Simulation summary

HSE06 hybrid DFT predicts that monoclinic Mg<sub>3</sub>Pt<sub>6</sub>CoNi<sub>2</sub> (C2/m, No. 12) has a calculated E<sub>g</sub> of 0.0 eV.
SG4 gives NaCuC2 (P4/mmm) a calculated E<sub>g</sub> of 0.9 eV.
LDA (VWN) predicts that Mn2FeIn (P4/mmm) has a calculated E<sub>g</sub> of 0.0 eV.
HSE06 hybrid DFT gives T′-phase lanthanum copper oxide (-2.25% (100) biaxial strain) a calculated E<sub>g</sub> of 0.0 eV.
DFT-LDA predicts that rhombohedral KPt<sub>2</sub>Se<sub>3</sub> (R-3m, No. 166) has a calculated E<sub>g</sub> of 0.7 eV.
LMBJ predicts that GeSiC2 (P-6m2) (+0.5% uniaxial strain along [11-20]) has a calculated E<sub>g</sub> of 2.2 eV.
AM05 gives Ta4Pt (R-3m) a calculated E<sub>g</sub> of 0.0 eV.
vdW-DF3-opt1 gives hexagonal LaRh<sub>2</sub>Zn<sub>3</sub> (P6/mmm, No. 191) (uniaxial ε_[1-100] = +2%, ε<sub>⊥</sub> = 0) a calculated E<sub>g</sub> of 0.0 eV.
QSGW predicts that rhombohedral FeAuF<sub>6</sub> (R-3, No. 148) has a calculated E<sub>g</sub> of 5.6 eV.
B3PW91 predicts that trigonal CsTlTiF<sub>6</sub> (P312, No. 149) has a calculated E<sub>g</sub> of 5.6 eV.
HISS predicts that tetragonal YNiHgGe<sub>2</sub> (I-4m2, No. 119) (+0.75% (001) biaxial strain) has a calculated E<sub>g</sub> of 0.0 eV.
HSE06+D3 gives orthorhombic InGaS<sub>3</sub> (Cmc2<sub>1</sub>, No. 36) a calculated E<sub>g</sub> of 2.9 eV. As measured, InGaS3 (P61) has a band gap of 2.73 eV (imaging spectroscopic ellipsometry).
WC gives monoclinic LaLu<sub>3</sub>N<sub>2</sub>Se<sub>2</sub>F<sub>2</sub> (Cm, No. 8) (+0.5% (010) biaxial strain) a calculated E<sub>g</sub> of 1.4 eV.
HSE06 hybrid DFT predicts that zinc-blende cadmium(II) selenide (uniaxially strained by +3% along [111]) has a calculated E<sub>g</sub> of 1.4 eV. In the lab, unstrained CdSe (sphalerite, F-43m) shows a band gap of 1.7 eV (300 K, direct).
WC gives monoclinic BeMg<sub>3</sub>S<sub>4</sub> (Cm, No. 8) a calculated E<sub>g</sub> of 3.3 eV.
HSE06 hybrid DFT gives LaGe2TaO8 (I-4m2) a calculated E<sub>g</sub> of 4.7 eV.
HISS gives TiWPtCu (Pmmm) a calculated E<sub>g</sub> of 0.0 eV.
HSE06 hybrid DFT gives cubic Ca<sub>7</sub>MgSi<sub>4</sub> (P-43m, No. 215) a calculated E<sub>g</sub> of 1.1 eV.
HSE06 hybrid DFT predicts that orthorhombic AlIn<sub>2</sub>N<sub>3</sub> (Imm2, No. 44) has a calculated E<sub>g</sub> of 1.6 eV.
revTPSS gives tetragonal Ga<sub>4</sub>AlN<sub>5</sub> (I-4, No. 82) a calculated E<sub>g</sub> of 2.1 eV. When Al0.2Ga0.8N (alloy, P63mc) is measured, the optical gap is 3.88 eV (film, 298 K, n-type, on sapphire, transmission cut-off near 320 nm, optical transmission).
HSE12s gives tetragonal Hf<sub>4</sub>VRu (P4/mmm, No. 123) (remark: not the ground state) a calculated E<sub>g</sub> of 0.0 eV.
MS-PBEl gives ZnSnBi2 (I-42d) (-0.75% uniaxial strain along [001]) a calculated E<sub>g</sub> of 0.0 eV.
HISS gives TaPd2 (Immm) (-0.75% uniaxial strain along [001]) (remark: doubtful: it relaxed to a cell whose proportions differ from the given one's by over 8%) a calculated E<sub>g</sub> of 0.0 eV.
HSE06 hybrid DFT predicts that tetragonal LiBaTlSb<sub>2</sub> (I-4m2, No. 119) has a calculated E<sub>g</sub> of 0.0 eV.
MN15 gives tetragonal ordered In$_{0.25}$Ga$_{0.25}$Al$_{0.5}$N (P$\bar{4}$2m) a calculated E<sub>g</sub> of 4.8 eV.
DFT (PBEsol) gives monoclinic V<sub>2</sub>CGe (C2/m, No. 12) a calculated E<sub>g</sub> of 0.0 eV. In the lab, V2CGe (MAX phase, P63/mmc) shows a band gap of 0 eV (a metal, no gap).
HSE12 gives trigonal CsHgInBr<sub>6</sub> (P312, No. 149) a calculated E<sub>g</sub> of 3.7 eV.
r2SCAN+rVV10 gives monoclinic Ga<sub>2</sub>AlP<sub>2</sub>As (Cm, No. 8) (uniaxially strained by +1.6% along [100]) a calculated E<sub>g</sub> of 1.6 eV.
DD-r2SCANH gives trigonal BaTiNb<sub>2</sub>O<sub>8</sub> (P-3m1, No. 164) a calculated E<sub>g</sub> of 5.7 eV.
HSE06+D3(BJ) predicts that trigonal ZrTi<sub>2</sub>Se<sub>6</sub> (P-3m1, No. 164) (uniaxial ε_[1-100] = -3.6%, ε<sub>⊥</sub> = 0) has a calculated E<sub>g</sub> of 0.0 eV.
DFT (PBEsol) predicts that orthorhombic Nb<sub>2</sub>ZnGa<sub>5</sub> (Cmmm, No. 65) (at the lattice parameters of Hf<sub>2</sub>ZnGa<sub>5</sub>) has a calculated E<sub>g</sub> of 0.0 eV.
HSE06 hybrid DFT predicts that monoclinic scandium dioxide (C2/m, No. 12) has a calculated E<sub>g</sub> of 5.2 eV.